At the r²SCAN+D3(BJ)-ATM level, TiIrMgAl (space group F-43m) (on the lattice of TiIrZnAl) shows a calculated electronic band gap of 1.12 eV.

At the HSE06 level, ScAg3As2O8 (space group C2/m) shows an average volume per atom of 13.6 Å^3/atom.

According to LAK, Br<sub>6</sub>KNaPb<sub>2</sub> (space group R3, No. 146) (remark: doubtful: it includes the strain energy of another functional's geometry) has an enthalpy of formation of -1.58 eV per atom.

According to PBEsol, Ge<sub>2</sub>HfO<sub>8</sub>Zr (space group I-4m2, No. 119) (biaxial ε<sub>∥</sub> = +3%, (100) plane) has a ΔE vs. the undeformed cell of 28.68 meV per atom and a mean in-plane stress (negative in compression) of 12.35 GPa.

At the r2SCAN level, B<sub>4</sub>TaW<sub>3</sub> (space group Pmm2, No. 25) shows a calculated electronic band gap of 0.00 eV.

According to RPA@r²SCAN, AgPt<sub>2</sub>V (space group P4/mmm, No. 123) has an enthalpy of formation of -0.39 eV per atom.

According to HSE06, N<sub>2</sub>OZr<sub>2</sub> (space group I4/mmm, No. 139) has a calculated minimum direct band gap of 3.066 eV.

According to HSE06, φ-AgIn<sub>2</sub> has a density of states within about 0.2 eV of the Fermi energy of 0.319 states/eV per atom.

According to PBEsol, Ge<sub>6</sub>S<sub>2</sub>Se<sub>3</sub>Te (space group P2/m, No. 10) has a Voigt–Reuss–Hill shear modulus of 46.19 GPa, a Hill-averaged Young's modulus of 112.2 GPa, a ν<sub>H</sub> of 0.214, a speed of sound (longitudinal, polycrystalline) of 4.757 km s⁻¹, a polycrystalline transverse sound velocity of 2.869 km s⁻¹ and a Debye temperature derived from elastic moduli of 340.6 K.

At the r2SCAN level, Sc4TiC4 (space group I4/m) shows a density of states within about 0.2 eV of the Fermi energy of 0.614 states/eV per atom.

At the HSE06 level, CSi (space group P4<sub>2</sub>/mnm, No. 136) (biaxial ε<sub>∥</sub> = +1.6%, (001) plane) shows a calculated minimum direct band gap of 4.097 eV. Measurements on unstrained CSi (3C, F-43m) find a smallest direct gap of 6.0 eV (298 K).

According to PET-MAD-S 1.6 (machine-learned potential), Ag<sub>6</sub>AlCd (space group P4/mmm, No. 123) has an average volume per atom of 17.4 Å^3/atom.

According to PBEsol, AsRhS (space group P2<sub>1</sub>3, No. 198) (remark: without LO-TO splitting) has a top zone-centre optical mode of 379 cm⁻¹.

At the PBEsol level, SrCaPd2Ga2 (space group P-3m1) shows a bulk modulus of 61 GPa.

At the PET-OMAD-S (machine-learned potential) level, Lu2Se3 (space group C2/m) shows a Voigt–Reuss–Hill shear modulus of 21.41 GPa, a Hill-averaged Young's modulus of 53.03 GPa, a ν<sub>H</sub> of 0.238, a speed of sound (longitudinal, polycrystalline) of 2.895 km s⁻¹, a polycrystalline transverse sound velocity of 1.696 km s⁻¹ and a Debye temperature derived from elastic moduli of 188.5 K.

According to PBEsol, Au<sub>5</sub>W (space group Cmmm, No. 65) has a lowest ω<sub>opt</sub>(Γ) (< 0 if imaginary) of 59.79 cm⁻¹.

At the PBEsol level, Ca<sub>3</sub>N<sub>6</sub>TiZr<sub>2</sub> (space group C2/m, No. 12) (remark: doubtful: the gap is so narrow that the bands may be inverted) shows a hole effective mass (harmonic mean over directions) of 0.378 m_0.

According to r2SCAN, As<sub>2</sub>Be<sub>2</sub>LiNa (space group P-3m1, No. 164) has an average electron effective mass of 0.41 m_0.

At the MN15-L level, BeHgMg2Se4 (space group R3m) shows a calculated minimum direct band gap of 1.431 eV.

According to HSE06, Hg2STe (space group I-42d) has an average volume per atom of 30.3 Å^3/atom.

At the r2SCAN level, ordered In<sub>0.75</sub>Ga<sub>0.25</sub>N (space group I-42m, No. 121) (+3% biaxial strain parallel to (001), zero out-of-plane strain) shows an avg. NN distance r<sub>NN</sub> of 2.083 Å, a shortest center-to-vertex distance in the In coordination polyhedron of 2.199 Å and a longest In–neighbour distance in the first coordination sphere of 2.221 Å.

According to r2SCAN, PbSiO4 (space group P2/c) (remark: without LO-TO splitting) has a top zone-centre optical mode of 819 cm⁻¹.

At the MS0 level, 2-MnP<sub>4</sub> (space group P-1, No. 2) shows an average volume per atom of 14.5 Å^3/atom. Experimentally, it has a volume of 14.61 Å³/atom (diffraction).

According to rSCAN, NaS<sub>2</sub>Sc (space group R-3m, No. 166) (cell parameters taken from ScInS<sub>2</sub>) has a calculated electronic band gap of 1.93 eV.

At the HSE06 level, Al<sub>2</sub>Co<sub>3</sub>In (space group P4/mmm, No. 123) shows a calculated electronic band gap of 0.00 eV.

According to HSEsol, Cu2VTe2S2 (space group Cmm2) has a calculated electronic band gap of 0.00 eV.

According to PBEsol+U, LiSe<sub>3</sub>V (space group Cm, No. 8) (remark: doubtful) has an ε<sub>∞</sub> (isotropic average) of 7.530 and a n<sub>avg</sub> (long-wavelength limit, mean over directions) of 2.744.

According to HSE06, GaIn<sub>3</sub>N<sub>3</sub>Sb (space group R3m, No. 160) has a density of states within about 0.2 eV of the Fermi energy of 0.146 states/eV per atom.

At the MACE-MPA-0 (machine-learned potential) level, LaLu5Bi2O6 (space group Cm) (remark: doubtful: it relaxed to a cell whose proportions differ from the given one's by over 8%) shows a polycrystalline transverse sound velocity of 1.788 km s⁻¹ and a Debye temperature derived from elastic moduli of 225.3 K.

At the HSE06 level, MoPd<sub>4</sub> (space group I4/m, No. 87) shows a lowest ω<sub>opt</sub>(Γ) (< 0 if imaginary) of 137.8 cm⁻¹.

At the r²SCAN+D3(BJ) level, Cl<sub>4</sub>Ir<sub>4</sub>O<sub>3</sub>S (space group P3m1, No. 156) shows an average electron effective mass of 0.77 m_0.

According to LAK, ordered CaSe<sub>0.5</sub>Te<sub>0.5</sub> (space group P4/mmm, No. 123) has an average volume per atom of 30.4 Å^3/atom.